Simulation summary

| Formula | Symmetry | System | Functional | Remark | Result | lab value |
|---|---|---|---|---|---|---|
| ZnTa2N4 | Fd-3m | (311) surface | DFT-r2SCAN | - | surface energy 1.73 J/m² | - |
| cubic Y$_2$PdSn | Fm$\bar{3}$m | - | r²SCAN+rVV10 | - | formation energy -0.82 eV per atom | - |
| hexagonal Nd$_2$Mn$_3$Cu$_9$As$_7$ | P$\bar{6}$ | - | DFT-r2SCAN | 4f moments left out; the magnetic order is undecided | net magnetic moment 0.23 μB per atom | - |
| orthorhombic Sc$_3$P$_2$ | Pnma | - | DFT-r2SCAN | - | bulk modulus 100 GPa | - |
| orthorhombic magnesium tin nitride (320) | - | - | DFT-r2SCAN | may be polar | surface energy 1.88 J/m² | - |
| tetragonal LiSiBO$_4$ | I$\bar{4}$ | - | GW (G0W0@r²SCAN) | - | calculated band gap 10.32 eV | - |
| VRe2O9 | P4/ncc | - | r²SCAN+rVV10 | - | net magnetic moment 0.00 μB per atom | - |
| orthorhombic CuAsTe (011) | Pnma | - | r²SCAN+rVV10 | - | work function 5.03 eV | - |
| rhombohedral ZnAlPSe | R3m | - | DFT-r2SCAN | - | bulk modulus 77 GPa | - |
| perovskite gadolinium scandate | - | - | DFT-r2SCAN | - | formation energy -3.80 eV per atom | - |
| cubic Co$_3$CuN | Pm$\bar{3}$m | j: 0.4, double counting: fixed, bands: pbesol, kelvin: 600 | PBEsol+DMFT at 600 K with J = 0.4 eV and a fixed double counting | - | magnetic ions' share of the states at the poorer edge of the gap by DMFT, taken as 0 if there is no gap or a wide band sets it 0.00 % | - |
| Zr5Pb3 | P63/mcm | (10-10) surface | DFT-r2SCAN | - | surface energy 1.37 J/m² | - |
| monoclinic TiNb$_2$C$_2$ | C2/c | - | anisotropic Eliashberg theory in r²SCAN | - | superconducting temperature by anisotropic Eliashberg theory in r2SCAN 6.2 K | - |
| tetragonal Fe$_3$B$_2$ | P4/mbm | - | DFT-r2SCAN | - | net magnetic moment 1.44 μB per atom | - |
| tetragonal diiron boride | - | - | DFT-r2SCAN | - | density 7.41 g/cm³; energy above competing phases -28 meV/atom; cohesive energy 5.42 eV/atom; states at Fermi level 0.51 per eV per atom | density 7.43 g/cm³ |
| MgSc2S4 | Fd-3m | - | DFT-HSE06 | - | calculated band gap 2.61 eV | band gap 3.0 eV (powder, 300 K, optical) |
| Cu2NiSiO5 | C2/c | - | r²SCAN+U | - | largest atomic moment 1.72 μB; magnetisation 0.00 T | - |
| tetragonal MgHgSi$_2$P$_4$ | I$\bar{4}$ | - | DFT-r2SCAN | - | net magnetic moment 0.00 μB per atom | - |
| Na3BS3 | C2/c | - | DFT-r2SCAN | - | volume 20.5 Å³ per atom | volume 20.90 Å³/atom (diffraction) |
| Zr2Ge | I4/mcm | - | DFT-r2SCAN | - | bulk modulus 127 GPa | - |
| LiGe3SbTe5 | R3m | - | DFT-r2SCAN | - | shear modulus 14 GPa; Young's modulus 38 GPa | - |
| trigonal La$_2$PtGe$_3$ (02$\bar{2}$1) | P$\bar{3}$m1 | - | DFT-r2SCAN | - | surface energy 0.97 J/m² | - |
| monoclinic potassium tetratitanate | C2/m | - | DFT-HSE06 | - | calculated band gap 4.92 eV | band gap 3.54 eV (optical absorption edge) |
| monoclinic Ba$_2$V$_3$O$_8$(OH) | P2$_1$/m | - | r²SCAN+U | - | density 4.63 g/cm³; energy above competing phases -30 meV/atom | - |
| W3Mn3C | Fd-3m | - | DFT-r2SCAN | - | net magnetic moment 0.44 μB per atom | - |
| Ti4MnBi2 | I4/mcm | - | DFT-r2SCAN | - | formation energy -0.30 eV per atom | - |
| Cu2GaBO4 | I-4 | - | DFT-r2SCAN | - | formation energy -1.49 eV per atom | - |
| cubic perovskite potassium trichlorostannate | - | - | r²SCAN+rVV10 | - | density 2.65 g/cm³; energy above competing phases 113 meV/atom; cohesive energy 3.22 eV/atom | - |
| orthorhombic Li$_3$FeO$_3$ | Pnma | - | r²SCAN+U | - | net magnetic moment 0.00 μB per atom | - |
| monoclinic LaBi$_3$S$_6$ | P2$_1$/m | light: 520, lifetime: 1, gap: HSE06, bands: semilocal | a photovoltaic cell's simulation (drift-diffusion, with HSE06's gap and AMSET on r²SCAN's bands) | - | cell efficiency under the laser at 520 nm 28.7 %; open-circuit voltage under the laser at 520 nm 0.86 V; short-circuit current per watt under the laser at 520 nm 417 mA/W; fill factor under the laser at 520 nm 80 % | - |
| rhombohedral CaGeTe$_2$ | R$\bar{3}$m | - | r²SCAN+rVV10 | - | net magnetic moment 0.00 μB per atom | - |
| monoclinic Pt$_2$SnSb$_3$ (100) | P2$_1$ | - | DFT-r2SCAN | - | surface energy 0.83 J/m² | - |